DFT results

[PBEsol] HfNiSi4 [P2/c], external pressure of 9 GPa: volume = 13 Å^3/atom
[PBE+D3(BJ)] WMo2TaSe8 [P-6m2]: volume = 20 Å^3/atom
[EAM (force field)] MoWNi [P3m1]: minimum optical phonon frequency ω_min at the Γ point (imaginary modes negative) = 73.58 1/cm
[Stillinger-Weber (force field)] MoSSe, sheet, +0.5% uniaxial strain in its plane, at right angles to a shortest lattice vector: energy relative to the unstrained structure = 0.222 meV atom⁻¹, 2D uniaxial stress σ (positive in tension) = 0.480 N/m
[PBE] In3Ga3Al2N8 [Cm], +3% biaxial strain in the (100) plane, other dimensions held: CBM effective mass = 0.09 m0
[PBEsol] CuSbF4 [Cmmm], external pressure of 4 GPa: volume = 14 Å^3/atom
[PBE] ordered HfSi0.75Ge0.25 [P2/m]: mean Hf-site bond distance (CN = 12) = 2.979 Å
[PET-OMat-S (machine-learned potential)] zinc-blende GaSb [F-43m]: bulk modulus B = 46 GPa; vs experiment: bulk modulus = 56 GPa (zincblende)
[PBEsol] CoAl7 [P-6m2]: volume = 15 Å^3/atom
[revPBE] TaP [P-6m2], in the unit cell of MoP: average DOS within approximately ±0.2 eV of the Fermi level = 0.155 states/eV per atom, average Fermi velocity = 4.478 10⁵ m/s
[PBE] TlAlSe2 [I4/mcm]: volume = 27 Å^3/atom
[MACE-MPA-0 (machine-learned potential)] ordered CdS0.5Se0.5 [P3m1], +1.5% biaxial strain parallel to (11-20): minimum optical phonon frequency ω_min at the Γ point (imaginary modes negative) = 38.43 1/cm
[PBEsol] MnSO4 [Cmcm], spins alternating (001) planes: largest single-site spin moment (m_max) = 4.494 Bohr magnetons, energy difference ΔE with respect to the ferromagnetically initialised state = -24.21 meV per Mn atom; vs experiment: MnSO4 (Cmcm): ordered moment = 4.8 μB (for Mn, at 4.2 K, by neutron diffraction, on a polycrystal)
[r2SCAN] ordered Hf0.375Ti0.625N [Pmmm] (remark: doubtful: it includes the strain energy of another functional's geometry): formation energy per atom = -2.0 eV atom⁻¹
[PET-OMAD-S+D3(BJ) (machine-learned potential)] ordered SrBr1.5I0.5 [P-6m2]: volume = 46 Å^3/atom
[HSE06@PBE] AgAu3S2 [C2/m]: theoretical Eg = 0.9 eV
[LDA (VWN)] spinel CdAl2O4 [Fd-3m], under uniaxial strain of -0.8% in the [001] direction: theoretical Eg = 2.7 eV
[WC] ordered CdSe0.25Te0.75 [Pmm2], -1.5% biaxial strain parallel to (100): CBM effective mass = 0.05 m0
[PBE] Pb2YInTe5 [P2_1]: volume = 36 Å^3/atom
[PBE] CrN [I4/mmm], external pressure of 10 GPa: largest single-site spin moment (m_max) = 2.078 Bohr magnetons; vs experiment: CrN (orthorhombic antiferromagnetic, Pnma) at ambient pressure: ordered moment = 2.36 μB (for Cr, neutron diffraction)
[PBE] NiAgSe2S2 [P2/m] (remark: doubtful: it includes the strain energy of another functional's geometry): formation energy per atom = -0.1 eV atom⁻¹
[PBEsol+D3] ordered Cd0.875Hg0.125Se [Cm] (remark: doubtful: it includes the strain energy of another functional's geometry): formation energy per atom = -0.5 eV atom⁻¹
[PET-OMAD-S (machine-learned potential)] SnPbGe2 [Pmm2]: volume = 30 Å^3/atom
[PBEsol] PbLaScO4 [I4mm]: CBM effective mass = 0.49 m0
[rSCAN] Ge2Si [I4/mmm] (remark: doubtful: it includes the strain energy of another functional's geometry): formation energy per atom = 0.6 eV atom⁻¹
[PBE+D3(BJ)] KNaLi2Se2 [P4mm]: isotropic shear modulus μ (Hill approximation) = 16.29 GPa, E_Hill = 41.42 GPa, C11 = 62.78 GPa, C12 = 9.94 GPa, C13 = 21.88 GPa
[LAK] Mg2CdZn5O8 [Cm]: theoretical lowest direct bandgap = 1.524 eV
[PET-MAD-S 1.6+D3(BJ) (machine-learned potential)] WMo3S7Se [P3m1], under uniaxial strain of -4.5% in the [1-100] direction: energy relative to the unstrained structure = 25.32 meV atom⁻¹, σ_uniaxial (tensile > 0) = -10.35 GPa
[PBEsol] Cr3SiP [P-42_1m]: formation energy per atom = 0.0 eV atom⁻¹
[PBE] ScCdSi [P-6m2]: mass per unit volume = 5.367 g/cm3, ⟨dNN⟩ = 2.736 Å, a-axis lattice constant = 4.488 Å, cell length c = 6.580 Å, mean Cd-site bond distance (CN = 3) = 2.611 Å
[r2SCAN] Mo3CrN4 [C2/m]: average DOS within approximately ±0.4 eV of the Fermi level = 0.408 states/eV per atom, largest single-site spin moment (m_max) = 2.017 Bohr magnetons
[PBE] half-Heusler MnPdSb, ferromagnetic (111) sheets with alternating magnetization: mass per unit volume = 7.757 g/cm3, ⟨dNN⟩ = 2.700 Å